Simulation summary

compound & space group & system & method & remark & result & observed \\
\hline
HgMg$_{3}$Se$_{3}$Te & P3m1 & biaxial ε$_{∥}$ = +2.4%, (11-20) plane & SOGGA & without LO-TO splitting & top zone-centre optical mode 282 cm^-1 & - \\
Ca$_{2}$Al$_{7}$GaO$_{14}$ & P1 & - & r²SCAN & - & maximum zone-centre vibrational frequency of the computational cell 940.9 cm^-1; ΔE$_{mix}$ vs. C2/c CaGa$_{4}$O$_{7}$ and C2/c CaAl$_{4}$O$_{7}$ 0.745 meV per atom & - \\
Ag2CuAsTe4 & I-4 & +2% biaxial strain in the (110) plane & HISS & doubtful & theoretical lowest direct band-gap energy E$_{dir}$ 0.530 eV & - \\
TlFeS$_{2}$ & C2/m & - & PBEsol & not the ground state; doubtful & volume 20.7 Å³/atom & volume = 23.69 Å³/atom (diffraction) \\
sphalerite-type CdSe & - & +1.5% [110] uniaxial strain & optB86b-vdW & - & lowest ω$_{opt}$(Γ) (< 0 if imaginary) 160.6 cm^-1 & - \\
InGaAlAs$_{3}$ & Cm & - & r²SCAN & - & bulk modulus B 68 GPa & - \\
Be$_{2}$Zn$_{3}$S$_{4}$Se & I-4m2 & sheared by +3.6% between the [100] and [001] axes & evGW0@r²SCAN & - & theoretical energy band gap 4.22 eV & - \\
Rb$_{4}$Li$_{2}$BiSb & Amm2 & uniaxially strained by +3% along [001], zero transverse strain & PET-OMat-S (machine-learned potential) & - & lowest ω$_{opt}$(Γ) (< 0 if imaginary) 35.57 cm^-1 & - \\
NbMo$_{4}$Pt$_{2}$Al & P-4m2 & - & r²SCAN+SOC & - & volume 15.7 Å³/atom & - \\
Pd$_{3}$AgCu$_{2}$ & P-3m1 & sheared by +1.2% between the [11-20] and [0001] axes & HISS & - & theoretical energy band gap 0.00 eV & - \\
SrPbF6 & Fm-3m & - & HSE06+BSE & - & lowest direct exciton binding energy 3.347 eV; optical gap (lowest bright exciton) 3.396 eV; n at 589 nm including e–h interaction 1.511 & - \\
Na4ZnSb2 & R-3m & - & PBEsol & doubtful & orientationally averaged electronic relative permittivity ε$_{r}$,∞ 6.959; directionally averaged long-wavelength refractive index 2.638 & - \\
Sr$_{2}$InRh$_{3}$O$_{8}$ & R3m & - & PBEsol & - & ΔE$_{f}$ -1.51 eV/atom & - \\
In3Ga2Sb5 & I-4m2 & - & AK13 & - & theoretical energy band gap 0.25 eV & - \\
CaMgAgAlS$_{4}$ & I-4 & - & PBEsol & - & orientationally averaged electronic relative permittivity ε$_{r}$,∞ 4.950; directionally averaged long-wavelength refractive index 2.225; refractive index difference n$_{e}$ − n$_{o}$ -0.099 & - \\
ZrTiAs & I4/mmm & at 5 GPa & MACE-MPA-0 (machine-learned potential) & - & lowest ω$_{opt}$(Γ) (< 0 if imaginary) 117.4 cm^-1 & - \\